Simulation summary

We ran DFT-LDA on In₃GaSe₄ (I4̄2m) (under biaxial strain of +1% in the (001) plane) and found that its lowest zone-center optical phonon frequency (negative if imaginary) is -35.77 cm⁻¹.
When wurtzite AlAs (P6₃mc) (uniaxially strained by -3.6% along [112̄0], zero transverse strain) is calculated with GW (G0W0@PBE), the calculated minimum vertical band gap is 2.546 eV. In experiments on unstrained AlAs (zincblende, F-43m), the smallest direct gap is 2.95 eV (300 K).
We ran DFT (r2SCAN) on In2TeS (Ima2) (+6.75% shear strain between [100] and [010]) and found that its calculated electronic band gap is 0.31 eV.
When GeBi₂Te₄ (R3̄m) is calculated with DFT-LDA, the density of states within about 0.2 eV of the Fermi energy is 0.256 states/eV per atom.
We ran rSCAN on La₂SSe₂ (P6̄m2) and found that its calculated minimum vertical band gap is 1.811 eV.
When GeSn5N8 (Pm) is calculated with PET-OMat-S+D3(BJ) (machine-learned potential), the volume is 15.6 Å^3/atom.
We ran LAK on Li₂O (Fm3̄m) (under biaxial strain of -2% in the (111) plane) (remark: doubtful: the cell isn't fully relaxed) and found that its volume is 7.7 Å^3/atom. Measurements on unstrained Li2O (Fm-3m) find a volume of 8.26 Å³/atom (diffraction).
When La₂RuAlO₆ (P4/mmm) (at a pressure of 3 GPa) is calculated with r2SCAN+rVV10 (remark: doubtful), the magnetization M is 0.10 μ_B/atom.
We ran TPSS on a two-dimensional structure of ScGe₂SbS₅ (strained +2% along both in-plane axes) (remark: doubtful) and found that its valence band maximum below the vacuum level is 6.62 eV.
When MgSiPAs (R3m) (-3% biaxial strain in the (0001) plane) is calculated with DFT (PBEsol), the strain component in the direction normal to (0001) is 1.804 %.
When TaSiCSn (Pmn21) is calculated with DFT-LDA, the density of states within about 0.2 eV of the Fermi energy is 0.468 states/eV per atom.
We ran PET-OMat-S (machine-learned potential) on rock-salt SiC ([111] axis strained uniaxially by +3.6%) and found that its volume is 8.7 Å^3/atom. In the lab, unstrained SiC (R3m) shows a volume of 10.33 Å³/atom (diffraction).